DFT results

[r²SCAN] W-Mo-Al compound WMo4Al in P-1, no. 2: elastic Debye temperature θ_D = 441.6 K
[MACE-MPA-0 (machine-learned potential)] In4GaP4As in Imm2, no. 44: elastic Debye temperature θ_D = 277.5 K
[r²SCAN] Gd3CuO6 in P-1: elastic Debye temperature θ_D = 384.8 K
[GGA-PBEsol] Sc-Zr-Ga compound ScZrGa4 in Imm2, no. 44: elastic Debye temperature θ_D = 400.2 K
[GGA-PBEsol] Ta-Pt-Ni compound TaPt3Ni in C2/c, no. 15: elastic Debye temperature θ_D = 322.6 K
[GGA-PBEsol] Cd4AlGa3As4S4 in R3m, no. 160: elastic Debye temperature θ_D = 282.9 K
[GGA-PBEsol] MgGa2Se2Te2 in C2, no. 5: elastic Debye temperature θ_D = 205.0 K
[GGA-PBEsol] Mg-W-Rh compound MgWRh2 in P4/mmm, no. 123: elastic Debye temperature θ_D = 396.3 K
[GGA-PBEsol] Nb-Sn compound Nb2Sn3 in Cmce, no. 64: elastic Debye temperature θ_D = 304.3 K
[PET-OMAD-S+D3(BJ) (machine-learned potential)] B5P2AsSb2 in Imm2, no. 44: elastic Debye temperature θ_D = 592.8 K
[MACE-MPA-0 (machine-learned potential)] sodium nickel selenide (Na2NiSe2) in Cmc21, no. 36: elastic Debye temperature θ_D = 206.8 K
[GGA-PBEsol] vanadium silver oxide (V2AgO6) in P-1, no. 2: elastic Debye temperature θ_D = 339.0 K
[GGA-PBEsol] ZnSnSbBi in R3m: elastic Debye temperature θ_D = 161.1 K
[GGA-PBEsol] magnesium cadmium mercury telluride (Mg2CdHgTe4) in P3m1, no. 156: elastic Debye temperature θ_D = 157.1 K
[GGA-PBEsol] NbVSb4 in Cm: elastic Debye temperature θ_D = 355.5 K
[GGA-PBEsol] ordered Cd0.8Zn0.2Te in I-4, no. 82: elastic Debye temperature θ_D = 171.3 K
[GGA-PBEsol] In4GaAsSb4 in R3m, no. 160: elastic Debye temperature θ_D = 208.6 K
[r²SCAN] SrYAgSSe2 in Cmcm: elastic Debye temperature θ_D = 262.6 K
[GGA-PBEsol] Pb2AuI7 in P-1: elastic Debye temperature θ_D = 107.7 K
[r²SCAN] Sc2CoSiGe in C2/m: elastic Debye temperature θ_D = 520.7 K
[GGA-PBEsol] Ta-W-Mo compound Ta6WMo5 in Immm, no. 71: elastic Debye temperature θ_D = 321.0 K
[GGA-PBEsol] copper cobalt bromide (Cu2CoBr4) in I-42m, no. 121: elastic Debye temperature θ_D = 177.1 K
[GGA-PBEsol] distrontium cuprate in Immm, no. 71: elastic Debye temperature θ_D = 446.4 K; vs expt.: Debye temperature 448 K (orthorhombic chain cuprate, calorimetric, specific heat)
[PET-MAD-S 1.6 (machine-learned potential)] CdHgZn2Se4 in Pm: elastic Debye temperature θ_D = 203.3 K
[PET-OMAD-S (machine-learned potential)] hafnium titanium copper telluride (Hf3Ti3CuTe2) in P-62m, no. 189: elastic Debye temperature θ_D = 289.0 K
[HSE] SrCaAs2P4 in P1, no. 1: elastic Debye temperature θ_D = 325.9 K
[PET-MAD-S 1.6 (machine-learned potential)] sodium gold bromide (Na5AuBr4) in C2/m, no. 12: elastic Debye temperature θ_D = 192.0 K
[r²SCAN] rubidium thallium iron oxide (Rb2TlFeO4) in I-4, no. 82 (remark: not the ground state): elastic Debye temperature θ_D = 184.7 K
[GGA-PBEsol] Pb6S5Te in C2/m, no. 12: elastic Debye temperature θ_D = 214.2 K
[GGA-PBEsol] TiTaMo4 in Cmmm: elastic Debye temperature θ_D = 423.4 K
[GGA-PBEsol] Sc-Ti-Ni compound ScTiNi2 in P4/mmm, no. 123: elastic Debye temperature θ_D = 369.5 K
[GGA-PBEsol] NiB in Pnma: elastic Debye temperature θ_D = 679.4 K